Formula  Symmetry  System  Functional  Result  experimental value
SrMnSb2  P4/nmm, #129  +1.5% (001) biaxial strain  HISS  largest on-site spin moment 4.559 Bohr magnetons  unstrained SrMnSb2 (orthorhombic Pnma): ordered moment 4 μB (single crystal, for Mn, 80 K, single-crystal neutron diffraction)
In4AlAs5  Cm, #8  -  DFT (r2SCAN)  formation energy -0.43 eV atom⁻¹  -
Al7PAs2Sb4  R3m, #160  at 6 gigapascals  GW (G₀W₀@PBEsol)  theoretical electronic band gap 1.05 eV  -
SnO2  Fd-3m  -3.6% uniaxial strain along [110], other dimensions held  DFT (PBEsol)  theoretical electronic band gap 2.02 eV  SnO2 (P42/mnm): band gap 3.7 eV (n-type)
Fe3Co6Ni2Pd4  P1, #1  -  DFT (r2SCAN)  magnetic moment 1.49 μ_B/atom  -
Ti3Al  Pm-3n  -  r²SCAN+D3(BJ)-ATM  cell volume per atom 16.4 Å³ per atom  Ti3Al (P63/mmc): volume 16.72 Å³/atom (300 K, diffraction)
V2FeNi3  P4/mmm, #123  -  DFT (r2SCAN)  mean density of states in a window of roughly ±0.2 eV centred on E_F 0.690 states/eV per atom; spin polarisation in the vicinity of the Fermi level -1.73 %; largest on-site spin moment 2.849 Bohr magnetons  -
Kr  Fm-3m, #225  -  HSE06+D3  density ρ 2.487 g/cm³; mean nearest-neighbour distance 4.293 Å; a 6.071 Å; mean bond length between the Kr site and its 12 nearest neighbours 4.293 Å  a = 5.81 Å (fcc, solidified gas); Kr (fcc, Fm-3m): density 3 g/cm³ (85 K, X-ray)